Task: estimate the r²SCAN+D3(BJ) result for InTl3H4S4 (P1, triclinic).
Answer: mean atomic volume 23.3 Å³ per atom

Q: What does DFT-r2SCAN give for CaB2C2 (Pnnm, orthorhombic)?
A: The mean atomic volume is 11.0 Å³ per atom.

Q: What does PET-OMAD-S (machine-learned potential) give for Pb2AsI (R-3m, rhombohedral)?
A: The mean atomic volume is 31.8 Å³ per atom.

Task: estimate the r²SCAN+D3(BJ) result for Cs3BS2O (Pm, monoclinic).
Answer: mean atomic volume 45.5 Å³ per atom

Q: What does B3LYP give for FeFrF6 (R-3m, rhombohedral)?
A: The mean atomic volume is 19.7 Å³ per atom.

Task: estimate the SevenNet-l3i5 (machine-learned potential) result for Ru2CaO6 (P-31m, trigonal).
Answer: mean atomic volume 13.0 Å³ per atom

Q: What does DFT-PBEsol give for B1 radium selenide?
A: The mean atomic volume is 38.4 Å³ per atom.

Q: What does DFT-r2SCAN give for Cu2Ag2In (Cm)?
A: The mean atomic volume is 15.8 Å³ per atom.

Q: What does PBEsol+D3(BJ) give for Bi2Si2O7 (C2/m, monoclinic)?
A: The mean atomic volume is 13.6 Å³ per atom.

Q: What does TM give for NiBa2SbO6 (Fm-3m, cubic)?
A: The mean atomic volume is 12.9 Å³ per atom.

Task: estimate the DFT-r2SCAN result for ordered Al0.25Ga0.75Te (Pm-3m, cubic).
Answer: mean atomic volume 25.0 Å³ per atom

Task: estimate the SevenNet-l3i5 (machine-learned potential) result for CuNiZrSi2 (I-4m2, tetragonal) (+1.2% uniaxial strain along [100]).
Answer: mean atomic volume 14.2 Å³ per atom

Q: What does HSE06+D3 give for IBr3 (P-1, triclinic)?
A: The mean atomic volume is 38.6 Å³ per atom.

As measured, LaAlSi2 (P-3m1) has a volume of 21.80 Å³/atom (diffraction).
Q: What does SevenNet-l3i5 (machine-learned potential) give for LaAlSi2 (P-3m1)?
A: The mean atomic volume is 21.6 Å³ per atom.

Q: What does DFT (LDA) give for CuScSi (P6_3/mmc, hexagonal)?
A: The mean atomic volume is 15.0 Å³ per atom.

Q: What does DFT-r2SCAN give for Sc2BaAs2 (I4/mmm, tetragonal)?
A: The mean atomic volume is 27.1 Å³ per atom.

Task: estimate the DFT (LDA) result for GaSc2P (Cmcm, orthorhombic).
Answer: mean atomic volume 18.2 Å³ per atom

Q: What does r²SCAN-L give for Cd2MgSeTe2 (Cm, monoclinic) (at 8 GPa)?
A: The mean atomic volume is 28.2 Å³ per atom.

When SnO2 (P42/mnm) is measured, the volume is 11.91 Å³/atom (diffraction).
Q: What does DFT-PBEsol give for tin(IV) oxide (Pmn2_1, orthorhombic)?
A: The mean atomic volume is 11.4 Å³ per atom.

Task: estimate the DFT-PBEsol result for CaBi2SnO6 (R3).
Answer: mean atomic volume 14.6 Å³ per atom

Q: What does DFT-r2SCAN give for AlFe2Zr2 (Immm, orthorhombic) (+3% uniaxial strain along [100])?
A: The mean atomic volume is 16.3 Å³ per atom.

Experimentally, C2F6O3 (P-1) at ambient pressure has a volume of 12.73 Å³/atom (diffraction).
Task: estimate the HSE06+D3(BJ) result for C2F6O3 (P-1, triclinic) (at 4.5 GPa).
Answer: mean atomic volume 10.2 Å³ per atom

When WS2 (P63/mmc) is measured, the volume is 17.68 Å³/atom (diffraction).
Q: What does r²SCAN+rVV10 give for 2H-WS2 (P63/mmc)?
A: The mean atomic volume is 18.1 Å³ per atom.

Task: estimate the rev-vdW-DF2 result for InPd4Sr (F-43m, cubic).
Answer: mean atomic volume 18.8 Å³ per atom

Task: estimate the DFT-r2SCAN result for Sc4PS3 (Pm-3m, cubic).
Answer: mean atomic volume 18.0 Å³ per atom

Task: estimate the DFT-r2SCAN result for Cu3SbTe4 (C2/m, monoclinic).
Answer: mean atomic volume 23.9 Å³ per atom

Task: estimate the PET-MAD-S 1.6 (machine-learned potential) result for ZnCu2SiS2Se2 (Fmm2, orthorhombic).
Answer: mean atomic volume 19.5 Å³ per atom

Q: What does DFT-HSE06 give for InAl2As3 (Imm2) (-2.4% biaxial strain in the (001) plane)?
A: The mean atomic volume is 23.9 Å³ per atom.

Q: What does LAK give for Sr3AsIBr2 (P4/mmm, tetragonal)?
A: The mean atomic volume is 37.4 Å³ per atom.

Task: estimate the SCAN0 result for YSH (P6_3/mmc, hexagonal) (+1% biaxial strain in the (11-20) plane).
Answer: mean atomic volume 15.2 Å³ per atom

Task: estimate the DFT-r2SCAN result for RbFr2H3 (I4/mmm, tetragonal) (-3% biaxial strain in the (100) plane).
Answer: mean atomic volume 30.8 Å³ per atom

In experiments on Bi2S3 (Pnma), the volume is 24.91 Å³/atom (diffraction).
Q: What does PET-OMat-S+D3(BJ) (machine-learned potential) give for bismuthinite (Bi2S3) (Pnma)?
A: The mean atomic volume is 24.2 Å³ per atom.